formula & space group & case & theory & remark & result & observed \\
\hline
RbBeAs & P-6m2, no. 187 & - & DD-RSH-CAM & - & calculated direct gap E_g,dir 1.740 eV & - \\
tetragonal rutile stannic oxide & - & - & PBEsol & - & C33 402.8 GPa; C44 89.12 GPa; Poisson's ratio (Hill) 0.300; polycrystalline longitudinal elastic wave velocity v_l 6.711 km s⁻¹; polycrystalline transverse sound velocity 3.584 km s⁻¹; Debye temperature Θ_D from the average sound velocity 517.6 K & C33 449.6 GPa (cassiterite (rutile structure), 298 K), C44 103.1 GPa (single crystal, 300 K), Poisson's ratio 0.29 (298 K), longitudinal speed of sound 7.046 km/s (single crystal, Voigt-Reuss-Hill average of ultrasonic elastic constants), transverse speed of sound 3.81 km/s, Debye temperature 570 K \\
YScGa2N4 & P4mm, no. 99 & - & AM05 & - & lowest Γ-point phonon frequency excluding acoustic modes (imaginary reported as negative) -223.2 1/cm & - \\
TiIr6Rh & Fm-3m, no. 225 & - & PET-OMat-S (machine-learned potential) & - & average volume per atom 14.5 Å³ per atom & - \\
MgWS4 & P2/c & -4.5% biaxial strain in the (100) plane & LDA & without LO-TO splitting & maximum zone-center phonon frequency (no LO-TO splitting) 466 1/cm & - \\
YZrIr2Al & I-4m2 & +2.4% uniaxial strain along [001] & PET-OMat-S (machine-learned potential) & - & strain energy E_s 4.746 meV atom⁻¹; σ (uniaxial, tension positive) 3.260 GPa & - \\
YSc2InN & P4/mmm, no. 123 & - & r2SCAN & - & average volume per atom 19.3 Å³ per atom & - \\
Ba2IrZnO6 & Fm-3m, no. 225 & - & SCAN+rVV10 & not the ground state & largest atomic spin magnetic moment 1.503 μ_B & - \\